Simulation summary

## Ca₃InN in Pm-3m
SevenNet-l3i5 (machine-learned potential) results
remark: without LO-TO splitting
top optical phonon: 272 cm⁻¹

## Ca₄SeTe₃ in Cmmm
DFT-PBEsol results
remark: without LO-TO splitting
top optical phonon: 240 cm⁻¹

## Hg₂Cd₂S₃Te in R3m
DFT-r2SCAN results
remark: without LO-TO splitting
top optical phonon: 284 cm⁻¹

## inverse Heusler Mn₂CoSi
DFT-HSE06 results
remark: doubtful; without LO-TO splitting
top optical phonon: 310 cm⁻¹

## ZrPt₂S₅Se in P3m1, on the lattice of TiPt2S5Se
rVV10 results
remark: without LO-TO splitting
top optical phonon: 333 cm⁻¹

## Ca2Al2S5 in Ima2
DFT-r2SCAN results
remark: without LO-TO splitting
top optical phonon: 459 cm⁻¹

## SrInClBr₂ in P2₁/m, +2.4% biaxial strain in the (001) plane, other dimensions held
DFT-PBEsol results
remark: without LO-TO splitting
top optical phonon: 175 cm⁻¹

## In₅GaSb₆ in C222
DFT-PBEsol results
remark: without LO-TO splitting
top optical phonon: 197 cm⁻¹

## TaB₄ in P6₃/mmc
SevenNet-l3i5 (machine-learned potential) results
remark: without LO-TO splitting
top optical phonon: 955 cm⁻¹

## RuPSe in P2₁/c
DFT-r2SCAN results
remark: without LO-TO splitting
top optical phonon: 382 cm⁻¹

## HgMg₃S₂Se₂ in Pmm2
PET-OMat-S (machine-learned potential) results
remark: without LO-TO splitting
top optical phonon: 350 cm⁻¹

## Hf₃TiRh₄P₄ in P-43m
DFT-HSE06 results
remark: without LO-TO splitting
top optical phonon: 324 cm⁻¹

## Al3As2Sb in I-4m2, +2.25% biaxial strain in the (110) plane
DFT-PBEsol results
remark: without LO-TO splitting
top optical phonon: 360 cm⁻¹

## HfSi2 in P6222
DFT-PBEsol results
remark: without LO-TO splitting
top optical phonon: 356 cm⁻¹

## KICl₂ in R-3m, on the lattice of RbICl2
DFT-HSE06 results
remark: without LO-TO splitting
top optical phonon: 267 cm⁻¹

## Hf3P4 in R-3m
DFT-r2SCAN results
remark: without LO-TO splitting
top optical phonon: 352 cm⁻¹

## Y₂ScInN₄ in Cmmm, +2.4% biaxial strain in the (001) plane, other dimensions held
DFT-r2SCAN results
remark: without LO-TO splitting
top optical phonon: 595 cm⁻¹

## La6SbAs3Se2 in C2, on the lattice of Y6SbAs3Se2
DFT-PBEsol results
remark: without LO-TO splitting
top optical phonon: 236 cm⁻¹

## HfZrCu₂ in P4mm
DFT-r2SCAN results
remark: without LO-TO splitting
top optical phonon: 206 cm⁻¹

## orthorhombic CdP₂
DFT-r2SCAN results
remark: without LO-TO splitting
top optical phonon: 464 cm⁻¹
lab value: CdP2 (P43212): highest zone-centre phonon 465.7 cm⁻¹ (single crystal, infrared reflectance)

## CuGaGe₂O₆ in R3
DFT-r2SCAN results
remark: without LO-TO splitting
top optical phonon: 699 cm⁻¹

## beta-cristobalite SiO₂ in I-42d
DFT-r2SCAN results
remark: without LO-TO splitting
top optical phonon: 1138 cm⁻¹
lab value: SiO2 (P42/mnm): highest zone-centre phonon 966.2 cm⁻¹ (Raman)

## BaCoNiSb₂ in I-4m2
DFT-PBEsol results
remark: without LO-TO splitting
top optical phonon: 222 cm⁻¹

## Mg₅NbO₆ in C2/m
DFT-r2SCAN results
remark: without LO-TO splitting
top optical phonon: 598 cm⁻¹

## CaAl2S4 in R-3m, +3% shear strain between [1-100] and [0001]
rVV10 results
remark: without LO-TO splitting
top optical phonon: 567 cm⁻¹

## BeMg₃S₄ in I-42m
DFT-HSE06 results
remark: without LO-TO splitting
top optical phonon: 499 cm⁻¹

## Ga4SnSb2Se in I-42m
DFT-PBEsol results
remark: without LO-TO splitting
top optical phonon: 228 cm⁻¹

## V₅Ge in Cmmm
PET-OMat-S (machine-learned potential) results
remark: without LO-TO splitting
top optical phonon: 311 cm⁻¹

## TaMoN in P4/nmm
DFT-r2SCAN results
remark: without LO-TO splitting
top optical phonon: 595 cm⁻¹

## Bi₃SbS₃Te₃ in Pm, -1.6% uniaxial strain along [010]
r2SCAN+D3(BJ) results
remark: without LO-TO splitting
top optical phonon: 239 cm⁻¹

## LaInS₂ in Amm2
DFT-PBEsol results
remark: without LO-TO splitting
top optical phonon: 282 cm⁻¹

## PtAgCu3 in R3m
DFT-PBEsol results
remark: without LO-TO splitting
top optical phonon: 252 cm⁻¹